Simulation summary

Q: What does HSE06 hybrid DFT give for a neutral missing Cd atom (v_Cd) (site 5 of 6) in monoclinic Cd6SSeTe4 (space group Cm) (24-atom cell)?
A: The calculated widest gap near the Fermi level is 1.717 eV and the calculated gap between filled and empty levels is 0.000 eV.

Task: estimate the r2SCAN meta-GGA result for Mn substituting for Sb in chalcostibite CuSbS2 (space group Pnma) (1 in 8).
Answer: calculated widest gap near the Fermi level 0.777 eV and calculated gap between filled and empty levels 0.000 eV
When CuSbS2 (Pnma) is measured, the optical gap is 1.4 eV (taken as an indirect edge, at an unstated temperature, by diffuse reflectance, on a powder).

Task: estimate the HSE06 hybrid DFT result for monoclinic Al6AsSb5 (space group C2).
Answer: calculated widest gap near the Fermi level 1.691 eV and calculated gap between filled and empty levels 1.691 eV

Task: estimate the optB88-vdW result for a substitutional Bi impurity at the Si site (Bi_Si) (site 1 of 2) in kyanite (Al2SiO5) (1 in 4).
Answer: calculated widest gap near the Fermi level 3.466 eV and calculated gap between filled and empty levels 0.131 eV
Experiment gives undoped Al2SiO5 (kyanite, P-1) a band gap of 9.4 eV (300 K, normal-incidence specular reflectance).

Task: estimate the HSE06 hybrid DFT result for monoclinic Li2CaThTe4 (space group P2/m).
Answer: calculated widest gap near the Fermi level 1.588 eV and calculated gap between filled and empty levels 1.588 eV

Q: What does BEEF-vdW give for Bi substituting for Pt in SnPtS3Se (space group Cm) (1 in 6)?
A: The calculated widest gap near the Fermi level is 0.574 eV and the calculated gap between filled and empty levels is 0.000 eV.

Q: What does rVV10 give for Sn substituting for Pb in SbPbF7 (space group P-1) (1 in 4)?
A: The calculated widest gap near the Fermi level is 2.819 eV and the calculated gap between filled and empty levels is 2.819 eV.

Task: estimate the GW (G0W0 from r2SCAN) result for hexagonal SiO2 (silica) (space group P6_322).
Answer: calculated widest gap near the Fermi level 8.666 eV and calculated gap between filled and empty levels 8.666 eV
Measurements on SiO2 (amorphous, fused silica) find a band gap of 8.9 eV.

Task: estimate the GGA-PBEsol result for a neutral O interstitial defect (O_i) in monoclinic In2Ga2AlN5 (space group Cm) (30-atom cell).
Answer: calculated widest gap near the Fermi level 0.864 eV and calculated gap between filled and empty levels 0.864 eV

Q: What does vdW-DF3-opt1 give for As substituting for P in Zn4P6N12S (space group I-43m) (1 in 12)?
A: The calculated widest gap near the Fermi level is 3.930 eV and the calculated gap between filled and empty levels is 3.930 eV.

Task: estimate the TM result for Hg2Zn6Se5STe2 (space group P1) (close pair).
Answer: calculated widest gap near the Fermi level 0.396 eV and calculated gap between filled and empty levels 0.396 eV

Task: estimate the r2SCAN meta-GGA result for a neutral missing Pd atom (v_Pd) in rhombohedral SrPdF6 (space group R-3) (32-atom cell).
Answer: calculated widest gap near the Fermi level 1.501 eV and calculated gap between filled and empty levels 1.148 eV

Q: What does HSE06 hybrid DFT give for Ag substituting for As in CdAs2 (space group I4122) (1 in 16)?
A: The calculated widest gap near the Fermi level is 0.792 eV and the calculated gap between filled and empty levels is 0.792 eV.
Experiment gives undoped CdAs2 (I4122) a band gap of 1.0 eV (approximate value, crystalline).

Task: estimate the HISS result for a substitutional Bi impurity at the Si site (Bi_Si) in monoclinic SiWO5 (space group C2/c) (1 in 4).
Answer: calculated widest gap near the Fermi level 2.140 eV, calculated gap between filled and empty levels 1.225 eV, net spin moment of the cell 1 μB and largest spin moment on one atom 0.232 μB

Task: estimate the HSE06 hybrid DFT result for a substitutional Rh impurity at the Pt site (Rh_Pt) in trigonal Zr2SnPtS8 (space group P-3m1) (1 in 4).
Answer: calculated widest gap near the Fermi level 0.843 eV and calculated gap between filled and empty levels 0.000 eV

Task: estimate the HSE06 hybrid DFT result for a neutral O interstitial defect (O_i) in tetragonal SnGe2Si13 (space group P-42m) (32-atom cell).
Answer: calculated widest gap near the Fermi level 0.988 eV and calculated gap between filled and empty levels 0.988 eV

Q: What does HISS give for a substitutional Na impurity at the Li site (Na_Li) in monoclinic LiLaC2N4 (space group P2_1/m) (1 in 4)?
A: The calculated widest gap near the Fermi level is 4.761 eV and the calculated gap between filled and empty levels is 4.761 eV.

Q: What does HSE06 hybrid DFT give for Ga substituting for Pb (next to 3 S and 3 Te) in Pb7S2Te5 (space group P-1) (1 in 14) (remark: doubtful: the cells may differ in a second way, such as a distortion that only some of them made, so their differences needn't come from the stated change)?
A: The calculated widest gap near the Fermi level is 0.875 eV and the calculated gap between filled and empty levels is 0.000 eV.

Q: What does GW (G0W0 from HSE06) give for tetragonal ZrS (zirconium monosulfide) (space group I4_1md) (remark: doubtful)?
A: The calculated widest gap near the Fermi level is 0.346 eV and the calculated gap between filled and empty levels is 0.346 eV.
Measurements on ZrS (NaCl type, Fm-3m) find a band gap of 0 eV (a metal, no gap).

Task: estimate the HISS result for a neutral Mg-on-Se antisite in a sheet of CaMgP2Se6 (30-atom cell).
Answer: calculated widest gap near the Fermi level 2.006 eV and calculated gap between filled and empty levels 2.006 eV

Q: What does HSE06+D3(BJ) give for a substitutional In impurity at the Cd site (In_Cd) in monoclinic CdAt2 (space group C2/m) (1 in 12)?
A: The calculated widest gap near the Fermi level is 1.313 eV and the calculated gap between filled and empty levels is 0.000 eV.

Q: What does DD-RSH-CAM give for a substitutional C impurity at the N site (C_N) (6-fold site) in orthorhombic Ba2VN3 (space group Cmcm) (1 in 18)?
A: The calculated widest gap near the Fermi level is 1.726 eV, the calculated gap between filled and empty levels is 1.726 eV, the net spin moment of the cell is 1 μB and the largest spin moment on one atom is 0.401 μB.

Q: What does DD-RSH-CAM give for Se substituting for Ti in cubic SrTiO3 (space group Pm-3m) (1 in 8) (remark: doubtful: the cell's symmetry or starting geometry may have kept it from a lower structure)?
A: The calculated widest gap near the Fermi level is 2.463 eV and the calculated gap between filled and empty levels is 2.463 eV.
In the lab, undoped SrTiO3 (Pm-3m) shows a band gap of 3.2 eV (298 K).

Task: estimate the r2SCAN+rVV10 result for a substitutional Ti impurity at the vanadium site (Ti_V) in monoclinic Ca2VO3 (space group C2/m) (1 in 8).
Answer: calculated widest gap near the Fermi level 0.626 eV and calculated gap between filled and empty levels 0.626 eV